crystal & space group & system & method & volume [Å³ per atom] & experiment \\
\hline
Ti2CuAg3 & P-6m2, hexagonal & (11-20) biaxial strain, ε = -1.5% & r2SCAN & 15.7 & - \\
zinc germanium phosphide & P-4m2, tetragonal & (001) biaxial strain, ε = +3% & r2SCAN & 20.5 & unstrained ZnGeP2 (I-42d): volume = 20.05 Å³/atom (diffraction) \\